BaBS3 (P1); r2SCAN+rVV10; enthalpy of formation: -1.29 eV/atom
Sr3Rh2Sn7 (Cmmm), (151) surface; DFT-r2SCAN (remark: on (151), O next to Sr, H to Rh and Sr); r2SCAN H2O* dissociation barrier: 0.63 eV; r2SCAN transition-state energy for H2O dissociation: -0.179 eV
Rb4Zn3F10 (rubidium zinc fluoride) (I4/mmm); a hybrid's calculation of manganese's light (HSE06 ΔSCF on r2SCAN+U's structure, scaled to measurement); luminescence energy of divalent manganese: 2.199 eV
Er2TeO6 (P42/mnm); DFT-HSE06; D_calc: 7.78 g/cm3; ΔE vs. competing phases: 59 meV/atom
ordered Mg0.8Zn0.2Se (Cmc21); DFT-HSE06; magnetic moment per atom: 0.00 μB/atom
In31MoO32 (I4mm); DFT-r2SCAN; D_calc: 5.95 g/cm3; ΔE vs. competing phases: 31 meV/atom; atomisation energy per atom: 4.19 eV/atom
Sc2Nb3Ge3 (scandium niobium germanide) (Amm2), (010) surface; r2SCAN+rVV10; γ_surf: 2.04 J m⁻²
YTi2Pd9 intermetallic (P4/mmm); DFT-r2SCAN; D_calc: 10.18 g/cm3; ΔE vs. competing phases: -2 meV/atom; atomisation energy per atom: 4.94 eV/atom; D(E_F): 0.14 per eV per atom
2H-YCuO2 (P63/mmc), (10-10) surface; DFT-r2SCAN (remark: with the H2O split); adsorption energy for H2O bound to a cationic metal or metalloid centre: -0.86 eV; H2O adsorption energy minus NH3 adsorption energy on a metal/metalloid cation: -0.04 eV
ordered Mg0.5Cd0.5Te (Pmn21); r2SCAN+rVV10; volume per atom: 34.0 Å³ per atom
HgHf4N3 (P63/mmc); DFT-r2SCAN; enthalpy of formation: -1.47 eV/atom
Y3Cu9Al2 intermetallic (Immm); DFT-r2SCAN; enthalpy of formation: -0.28 eV/atom
Fe2GeO5 (P-1); DFT-r2SCAN; enthalpy of formation: -1.68 eV/atom
inverse spinel MgIn2O4 (Imma), (100) surface; DFT-r2SCAN; γ_surf: 1.52 J m⁻²
Ca7PbPt24O48 (calcium lead platinum oxide) (Cmmm); DFT-HSE06; theoretical band gap: 0.89 eV
Hf3Zn5 intermetallic (Cmcm); DFT-r2SCAN; D_calc: 10.64 g/cm3; ΔE vs. competing phases: 37 meV/atom; atomisation energy per atom: 3.55 eV/atom; D(E_F): 0.51 per eV per atom
BiIn7Si8O28 (C2), (100) surface; DFT-r2SCAN; ionisation energy: 7.50 eV
LiZr5Te10 (P-1); r2SCAN+rVV10; D_calc: 6.09 g/cm3; ΔE vs. competing phases: 0 meV/atom; atomisation energy per atom: 4.62 eV/atom; D(E_F): 0.34 per eV per atom
TiSnO4 (titanium tin oxide) (P2/c), (021) surface; DFT-r2SCAN; γ_surf: 1.32 J m⁻²
HfSiO4 (I41/amd), (100) surface; DD-RSH-CAM, as a correction to r2SCAN+rVV10; ionization energy (IE) calculated with the DD-RSH-CAM hybrid functional: 10.19 eV; DD-RSH-CAM electron affinity: 1.19 eV
HgWO4 (mercury tungsten oxide) (C2/c); a learned potential, on slabs that it relaxed and DFT didn't; area-weighted surface energy of the Wulff shape (MLIP-relaxed slabs, no DFT relaxation): 0.63 J m⁻²; relative area of the predominant {hkl} family on the equilibrium crystal shape (ECS), from MLIP-optimized slabs without DFT reoptimization: 44 %; equilibrium morphology flatness from MLFF-optimised slabs without DFT re-optimisation: 1.01; elongation of the equilibrium crystal shape from slabs relaxed with a machine-learned potential rather than DFT: 1.687; Wulff particle sphericity Ψ (surface slabs relaxed by a machine-learning force field, not DFT): 0.89
Ti3Nb2C4 (titanium niobium carbide) (C2/m); DFT-r2SCAN; D_calc: 5.98 g/cm3; ΔE vs. competing phases: 5 meV/atom; atomisation energy per atom: 7.22 eV/atom; D(E_F): 0.31 per eV per atom
Mn4Fe2Ga3 intermetallic (P-3m1); DFT-r2SCAN; magnetic moment per atom: 2.10 μB/atom
layered LiCrO2; r2SCAN+U; theoretical smallest direct band-gap energy E_g,dir: 3.47 eV
Sm3SbO7 (Cmcm); DFT-HSE06 (remark: 4f levels left out); theoretical band gap: 4.52 eV
MgNi2Si2 (magnesium nickel silicide) (Cmcm), (113) surface, nonmagnetic calculation; DFT-r2SCAN; work function Φ: 4.32 eV
ordered AgGaTe0.5Se1.5 (C2), neutral silver monovacancy (V_Ag); DFT-r2SCAN; vacancy-induced change in total magnetic moment: 0.00 μ_B
MoAg40Au15 (P1); DFT-r2SCAN; magnetic moment per atom: 0.00 μB/atom
Mg17Zn9MoO27 (magnesium zinc molybdenum oxide) (R3m), (11-1) surface; DFT-r2SCAN; γ_surf: 0.82 J m⁻²
KAu2Cd3 intermetallic (C2/m); DFT (LDA); volume per atom: 24.3 Å³ per atom
ordered In1.5Ga0.5O3 (R-3); DFT-HSE06; theoretical smallest direct band-gap energy E_g,dir: 3.08 eV; theoretical SOC-corrected band gap: 3.00 eV
BiTeO4 (Cc); the study of doping limits (r2SCAN, against HSE06's band edges); p-type pinning energy relative to the VBM: 1.50 eV